{"compound": "4H-SiC", "space_group": "P6_3mc, no. 186", "method": "SCAN", "calculated minimum vertical band gap [eV]": 3.779, "measured": "SiC (3C, F-43m): smallest direct gap 5.8 eV (X5v-X1c critical point transition, assigned with band calculation, reflectivity)"}
{"compound": "B20 RuSi", "method": "PBEsol", "lattice parameter along the a axis [Å]": 4.695, "crystallographic density D_x [g/cm^3]": 8.288, "mean distance to the closest neighbouring atom [Å]": 2.386, "measured": "a = 4.703 Å (FeSi type), density 8.3 g/cm³ (cubic, T^4)"}
{"compound": "monoclinic YAl3O6", "space_group": "C2/m, no. 12", "method": "SevenNet-l3i5 (machine-learned potential)", "compression modulus [GPa]": 136}
{"compound": "sinoite (Si2N2O)", "system": "+2% uniaxial strain along [100], other dimensions held", "method": "LDA", "orientationally averaged effective hole mass (harmonic average) [m_0]": 1.845}
{"compound": "trigonal WMo2ReS8", "space_group": "P3m1, no. 156", "method": "GFN1-xTB (tight binding)", "mean density of states in a window of roughly ±0.4 eV centred on E_F [states/eV per atom]": 0.289}
{"compound": "rhombohedral ZnCdSe2", "space_group": "R3m, no. 160", "method": "PBEsol", "calculated E_g [eV]": 0.6, "measured": "ZnCdSe2 (alloy, F-43m): band gap 2.1 eV (experimental value quoted from Adachi's 2009 compilation)"}
{"compound": "orthorhombic HfTiN", "space_group": "Cmmm, no. 65", "system": "-1% biaxial strain in the (100) plane", "method": "PBEsol", "longest N bond length in the first coordination shell [Å]": 2.189, "ε_zz (z normal to the (100) plane) [%]": 0.563}
{"compound": "tetragonal NaSr2Ta3O10", "space_group": "P4/mmm, no. 123", "method": "r2SCAN", "formation enthalpy [eV/atom]": -3.1}
{"compound": "monoclinic NbPtSe2Te2", "space_group": "P2/m, no. 10", "method": "PBE+D3(BJ)", "mean density of states in a window of roughly ±0.2 eV centred on E_F [states/eV per atom]": 0.618}
{"compound": "tetragonal W5Co3Pt2", "space_group": "P4/mmm, no. 123", "method": "MACE-MPA-0 (machine-learned potential)", "atomic volume [A^3/atom]": 14}
{"compound": "cubic Co4N", "space_group": "Pm-3m, no. 221", "method": "PBEsol", "magnetization M [Bohr magnetons per atom]": 1.3}
{"compound": "Heusler MnCo2Si", "method": "PBEsol", "atomic volume [A^3/atom]": 11, "measured": "volume 11.09 Å³/atom (diffraction)"}
{"compound": "orthorhombic Pt5Al3", "space_group": "Pbam, no. 55", "method": "MEAM (force field)", "atomic volume [A^3/atom]": 14}
{"compound": "W3MoS5Se3", "space_group": "Pm", "system": "at 2 GPa", "method": "PBE0@PBE", "calculated E_g [eV]": 1.9}
{"compound": "hexagonal MgSe", "space_group": "P6_3mc, no. 186", "system": "on the lattice of MgS", "method": "PBE", "calculated E_g [eV]": 3.2, "measured": "unstrained MgSe (zinc blende, F-43m): band gap 4.05 eV (300 K)"}
{"compound": "Pb4SSe3", "space_group": "Imma", "method": "PW91", "remark": "doubtful: the gap is so narrow that the bands may be inverted", "m_e* [m_0]": 0.12}
{"compound": "orthorhombic Cr2PI", "space_group": "Pmn2_1, no. 31", "system": "+1% uniaxial strain along [001]", "method": "PBE", "longest Cr bond length in the first coordination shell [Å]": 2.464, "avg. transverse strain ε_T [%]": -0.301}
{"compound": "rhombohedral GaAlO3", "space_group": "R32, no. 155", "system": "-2.4% biaxial strain in the (10-10) plane", "method": "r2SCAN", "atomic volume [A^3/atom]": 9}
{"compound": "GeSb2Te4", "system": "sheet", "method": "PBE", "remark": "doubtful", "E_vac − E_VBM [eV]": 4.6}
{"compound": "rhombohedral TaSi7C8", "space_group": "R3m, no. 160", "method": "PET-OMat-S (machine-learned potential)", "formation enthalpy [eV/atom]": -0.2}
{"compound": "orthorhombic CoPt2Ni", "space_group": "Pmmm, no. 47", "system": "-1.5% biaxial strain in the (100) plane", "method": "EAM (force field)", "atomic volume [A^3/atom]": 13}
{"compound": "trigonal NaLiSO", "space_group": "P3m1, no. 156", "method": "PBE", "atomic volume [A^3/atom]": 17}
{"compound": "cubic Cs2LiSbI6", "space_group": "Fm-3m, no. 225", "method": "LDA", "calculated E_g [eV]": 1.6}
{"compound": "tetragonal PbBaZr2O6", "space_group": "P4/mmm, no. 123", "system": "+2% uniaxial strain along [100]", "method": "PBE", "atomic volume [A^3/atom]": 15}